Calculated properties

AgZnIn2 (R-3m)
functional: DFT-r2SCAN
interband ε2 (3 eV): 9.0
interband ε2 (5 eV): 1.8

Ca2Ag2Sn (C2/c)
functional: DFT-r2SCAN
elastic constant (C11): 81.7 GPa
elastic constant (C12): 36.3 GPa
elastic constant (C13): 43.6 GPa
elastic constant (C22): 67.8 GPa
elastic constant (C23): 40.8 GPa
elastic constant (C33): 72.2 GPa

LaYNi10 (#47)
functional: DFT-r2SCAN
mean Bader charge (La): 1.43 e
mean Bader charge (Y): 1.74 e
mean Bader charge (Ni): -0.32 e

AuCrS2 (#160)
functional: DFT-r2SCAN
sizes of spin moments (with spin-orbit coupling, Cr): 2.74 μB

Y4PtSeS2 (#10)
functional: DFT-r2SCAN
mean Bader basin volume (Y): 15.4 Å³
mean Bader basin volume (Pt): 34.2 Å³
mean Bader basin volume (Se): 30.9 Å³
mean Bader basin volume (S): 28.2 Å³

NaIrPbH6 (F-43m)
functional: r2SCAN shifted to the HSE06 gap
refractive index at long wavelengths: 2.28
electronic permittivity: 5.19
refractive index at 589 nm: 2.38
Abbe number: 17
onset of direct absorption at 1 per μm: 3.07 eV
theoretical onset above band gap: 0.13 eV

ZrTaCu (#129)
functional: DFT-r2SCAN
absorption of a small sphere in water (400 to 700 nm): 12 μm²/μm³
absorption of a small sphere in water (700 to 1350 nm): 5.7 μm²/μm³

boron monosulfide (#160)
functional: r2SCAN+rVV10
hole mass (in the ab plane): 2.2 m_e
hole mass (along c): 0.26 m_e
experiment: hole mass 0.93 m_e (in the basal plane, 295 K, micro-ARPES)

K2NaGaBr4 (#10)
functional: r2SCAN+rVV10
distance to the next valence band: 1.33 eV

Ti3Ru4Al (#166)
functional: DFT-r2SCAN
unscreened plasma energy of free electrons: 3.99 eV
least unscreened plasma energy over polarisations: 3.91 eV
lowest plasmon: 16.09 eV
sunlight absorbed by an opaque piece: 45 %
daylight through a 10 nm film: 11 %
width of hyperbolic range: 0.00 eV

CuMnTeS (R3m)
functional: DFT-r2SCAN
remark: metallic, and in good metals electrons carry most of the heat
bulk over shear modulus: 5.48
longitudinal sound speed: 3.83 km/s
transverse sound speed: 1.47 km/s
mean sound speed: 1.66 km/s
Debye temperature: 174 K
minimum lattice thermal conductivity: 0.46 W/(m K)

C10H8N2S2 (C2221)
functional: r2SCAN+rVV10 shifted to the HSE06 gap
onset of direct absorption at 1 per μm: 4.58 eV
theoretical onset above band gap: 0.05 eV
onset of direct absorption at 10 per μm: 4.67 eV
direct absorption at 589 nm: 0.00 per μm
efficiency of an ideal solar cell 0.5 μm thick by direct absorption: 0.0 %

KTeO2F (#14)
functional: DFT-HSE06
theoretical band gap: 5.01 eV

Au8In2Al3 (#65)
functional: DFT-r2SCAN
plasma frequency: 6.23 eV
rms Fermi velocity: 9.88 ×10⁵ m/s
resistivity times mean free path: 13.4 ×10⁻¹⁶ Ω m²
lowest plasma frequency: 5.74 eV
highest plasma frequency: 6.84 eV
resistivity times mean free path along best axis: 11.3 ×10⁻¹⁶ Ω m²

Hf3Nb2B6 (Cmmm)
functional: DFT-r2SCAN
interband ε2 (0.5 eV): 41
interband ε2 (0.75 eV): 20
interband ε2 (1 eV): 17
interband ε2 (1.25 eV): 19
interband ε2 (1.5 eV): 19
interband ε2 (2 eV): 15

TlIO2Cl2 (Cmcm)
functional: r2SCAN+rVV10
energy of formation: -0.55 eV/atom